HSE03 gives tetragonal La2Hf2O5Se2 in I4/mmm (ε_biax = +1.5% in the (001) plane) a calculated band gap of 2.75 eV.
r2SCAN+rVV10 gives BaSr2Cd3O6 in C2 a calculated min. direct gap of 1.930 eV.
DFT-HSE06 gives Y4GaAlN6 in C2/m a D_calc of 5.811 g/cm³, a mean NN distance of 2.229 Å, a lattice parameter along the a axis of 5.819 Å, a cell parameter along the b axis of 9.740 Å, a lattice parameter c of 5.821 Å and an angle between the a and c axes of the conventional cell of 111.7 °.
As measured, Ag6Ge2O7 (P21) has a volume of 14.50 Å³/atom (diffraction). DFT-PBEsol gives monoclinic Ag6Ge2O7 in P21 a mean atomic volume of 14.3 Å^3/atom.
r2SCAN+D3(BJ) gives Cs2PbCl5Br in I4mm (remark: doubtful) an orientationally averaged effective hole mass (harmonic average) of 1.456 m_e.
DFT-HSE06 predicts that IrPd8 in I4/mmm (on the lattice of IrFe8) (remark: doubtful: it relaxed to a cell whose proportions differ from the given one's by over 8%) has a calculated band gap of 0.00 eV.
MACE-MPA-0+D3(BJ) (machine-learned potential) predicts that tetragonal Ca2ZrTiO6 in P4/mmm has a lowest optical phonon frequency at Γ (imaginary shown as negative) of -192.8 1/cm.
DFT (LDA) gives rhombohedral MgMn4SeTe4 in R3m a total magnetic moment per atom of 1.99 μ_B/atom.
PET-OMAD-S (machine-learned potential) gives Ag3AuCd2O8 in P-1 (-3.6% biaxial strain in the (010) plane, other dimensions held) a total energy per atom referenced to zero strain of 29.23 meV atom⁻¹ and an average in-plane stress (σxx + σyy)/2 (tensile > 0) of -11.63 GPa.
Experiment gives CF4 (C2/c) a volume of 13.28 Å³/atom (diffraction). rVV10 gives alpha-CF4 (remark: doubtful: two programs disagree under rVV10) a mean atomic volume of 12.6 Å^3/atom.
MS2 predicts that Sn3Pb2Si3 in P3m1 has a ΔHf of 0.38 eV/atom.
DFT-PBEsol gives orthorhombic Cr2AgN in Pmmn (remark: not the ground state) a mean atomic volume of 11.7 Å^3/atom.